First-principles data

| Formula | Space group | Case | expt. | Method | Remark | Result |
|---|---|---|---|---|---|---|
| rhombohedral Al₄C₃ | - | +1.6% biaxial strain in the (0001) plane, other dimensions held | - | PBE+D3 | doubtful | electron effective mass 0.34 m_e |
| ZnSnPAs | I212121 | - | - | r2SCANh | - | calculated band gap 1.26 eV |
| monoclinic CSi | #8 | - | CSi (α, P63mc): density = 3.15 g/cm³ (single crystal, whisker) | DFT-PBEsol | - | density 3.057 g/cm³; mean distance to the nearest neighbour 1.745 Å; lattice constant a 10.46 Å; lattice constant b 2.940 Å; lattice constant c 5.703 Å; β of the conventional cell 96.40 ° |
| Ca2MgH4P2O10 | P-1 | +1% biaxial strain in the (001) plane | - | PBE0@PBE | - | calculated smallest direct gap 8.348 eV |
| MoRuPt4Si6 | Pm | - | - | DFT-PBEsol | - | formation energy -0.69 eV/atom |
| hexagonal SeZn | #180 | - | SeZn (F-43m): density = 5.26 g/cm³ (theoretical density) | PBE+D3(BJ) | - | density 5.886 g/cm³; mean distance to the nearest neighbour 2.484 Å; lattice constant a 3.950 Å; lattice constant c 9.042 Å; mean distance from the Zn site to its 2 nearest neighbours 2.484 Å |
| MnP-type PtSi | - | +1% uniaxial strain along [001] | - | DFT-PBEsol | - | longest distance from Pt to its first shell of neighbours 2.917 Å; mean transverse strain -0.347 % |
| monoclinic LuO₄Ta | #13 | -3% biaxial strain in the (001) plane | LuO4Ta (M'-type fergusonite, P2/a, P2/c): a = 5.237, b = 5.424, c = 5.058 Å (ceramic, P2/a setting, powder XRD, on the paper's own axes); unstrained LuO4Ta (phase not stated): density = 9.75 g/cm³ | DFT-PBE | - | lattice constant a 4.856 Å; lattice constant b 5.582 Å; lattice constant c 5.343 Å; density 9.660 g/cm³; mean distance to the nearest neighbour 1.970 Å; shortest distance from Lu to its first shell of neighbours 2.185 Å |